| crystal | space group | case | functional | remark | result | measured |
|---|---|---|---|---|---|---|
| rhombohedral WV3SeTe7 | #160 | neutral W on the Te site (site 6 of 7), supercell size: 36 atoms, reference: pure elements | SOGGA | doubtful: it includes the strain energy of another functional's geometry | formation energy 3.9 eV | - |
| GdNiAl | P-62m | - | SevenNet-0 (machine-learned potential) | without LO-TO splitting | highest zone-center phonon frequency 286 cm-1 | - |
| orthorhombic Ru5Si3 | #55 | Co at the Ru position (next to 7 Ru and 6 Si), 1 out of 20 | r2SCAN-L | - | density of states within about 0.4 eV of the Fermi level 0.751 states/eV per atom | - |
| monoclinic LaBiO4 | #15 | - | HSE06 | - | lattice constant a 7.422 Å; lattice constant b 11.58 Å; lattice constant c 5.308 Å; density 7.749 g/cm³; mean distance to the nearest neighbour 2.101 Å; β of the conventional cell 129.3 ° | - |
| rhombohedral Mg2NiCu3 | #166 | Zn at the Mg position, 1 out of 8 | vdW-DF3-opt2 | - | density of states within about 0.4 eV of the Fermi level 0.391 states/eV per atom | - |
| orthorhombic Sr2HfPt4Ge3 | #21 | - | HSE06 | - | density of states within about 0.4 eV of the Fermi level 0.407 states/eV per atom | - |
| tetragonal Nb5Ir4Pd | #123 | - | HSE06 | - | calculated band gap 0.0 eV | - |
| hexagonal RuPt | #187 | (11-20) surface plane, 5.5 Å thick layer | rMS-RPBEl | - | surface energy 2.6 J/m2 | - |
| FrTl3I4 | Cmmm | neutral Tl vacancy (site 1 of 2), 32-atom cell | PBEsol | doubtful: the moment doesn't fit the electron count, so bands are partly filled on this k-mesh | net spin moment of the cell 0.715 μB; largest spin moment on one atom 0.068 μB | - |
| monoclinic CdHgZnS3 | #4 | - | PBEsol | - | mean electron effective mass 0.09 m_e | - |
| monoclinic FeIr2 | #12 | (100) surface plane, 18.6 Å thick layer | HSE12s | not the ground state | density of states within about 0.2 eV of the Fermi level 0.496 states/eV per atom; spin polarisation near the Fermi level -11.59 %; largest spin moment on one atom 3.728 μB | - |
| cubic Ni8N | #225 | Co at the Ni position (13-fold site), 1 out of 32 | HSE06 | doubtful: it includes the strain energy of another functional's geometry | substitution energy -2.6 eV | - |
| rhombohedral Pb2STe | #160 | (11-20) surface plane, 10.6 Å thick layer | r2SCAN | - | electron affinity 3.3 eV | - |
| monoclinic YNiZn3 | #11 | (010) surface plane, 8.0 Å thick layer | r2SCAN | - | density of states within about 0.2 eV of the Fermi level 0.541 states/eV per atom | - |
| corundum-type gallium(III) oxide | - | - | LDA | - | volume 10 Å³/atom | Ga2O3 (C2/m): volume 10.44 Å³/atom (273 K, diffraction) |
| hexagonal tungsten ditelluride | #187 | nanosheet, 2 ML | HISS | - | calculated band gap 1.5 eV | WTe2 (1T', 6-layer polytype): band gap 0.06 eV (quantum spin Hall monolayer on bilayer graphene/6H-SiC, ARPES) |
| orthorhombic Y4CuSn8 | #25 | Hf at the Y position (site 3 of 4), 1 out of 8 | vdW-DF2 | - | density of states within about 0.4 eV of the Fermi level 0.368 states/eV per atom | - |
| tetragonal Co3Ga2 | #123 | (110) surface plane, 4.0 Å thick layer | PBEsol+DMFT | - | largest lasting moment of a d shell in the paramagnet 1.352 μB; largest instantaneous moment of a d shell 1.778 μB; mass enhancement of the quasiparticles 3.026 | - |
| iron tetraphosphide | - | (110)-oriented slab, about 9 Å thick, with antimony in place of the outermost phosphorus | PBEsol | - | electron affinity 4.0 eV | - |
| PdAuCuSn2 | P3m1 | - | r2SCAN+SOC | - | calculated band gap 0.0 eV | - |
| Sc2PdCu2 | P4/mbm | (100) surface, 13.7 Å film | HSEsol | doubtful: it includes the strain energy of another functional's geometry | surface energy 1.4 J/m2 | - |
| rhombohedral In3GaAl3N7 | #160 | neutral Al vacancy defect (site 2 of 3), 42-site supercell | r2SCAN | - | mean outward shift of the defect site's first shell of neighbours 0.418 Å; largest shift of a host atom 0.478 Å | - |
| monoclinic Al2PN | #8 | (010) surface plane, 5.2 Å thick layer | PBEsol | - | ionization energy 5.5 eV | - |
| monoclinic ZnTiNb2O8 | #3 | neutral Nb vacancy defect (4-fold site), supercell size: 24 atoms, reference: pure elements | PBEsol | - | formation energy 16.5 eV | - |
| orthorhombic TiNb5Ta2C6 | #38 | - | PBEsol | - | formation energy -0.6 eV/atom | - |
| In2Se5 | I4/m | neutral Se vacancy (3-fold site), 28-atom cell, In-rich | mBEEF | doubtful: it includes the strain energy of another functional's geometry | formation energy 0.4 eV | - |
| cubic sodium nitride | #221 | O at the N position, 1 out of 8 | rMS-RPBEl | - | density of states within about 0.4 eV of the Fermi level 0.233 states/eV per atom | - |
| PbSnSSe | Cm | Al substituting for Sn (5-fold site), 1 in 6 | PBEsol | - | calculated widest gap near the Fermi level 0.529 eV; calculated gap between filled and empty levels 0.000 eV | - |
| HfAuAl | P-62m | (10-10) surface, 5.8 Å film | r2SCAN | - | density of states within about 0.2 eV of the Fermi level 0.896 states/eV per atom | - |
| CaNbPd6 | P4/mmm | La substituting for Ca, 1 in 4 | BEEF-vdW | doubtful | substitution energy -0.9 eV | - |
| tetragonal BaAu2SnSb | #119 | neutral Sb vacancy defect, supercell size: 25 atoms, reference: pure elements | r2SCAN+SOC | doubtful: it includes the strain energy of another functional's geometry | formation energy 0.9 eV | - |
| triclinic Ta2W2S7Te | #1 | Sc at the Ta position (4-fold site), 1 out of 4 | r2SCAN+D3(BJ) | - | density of states within about 0.4 eV of the Fermi level 0.416 states/eV per atom | - |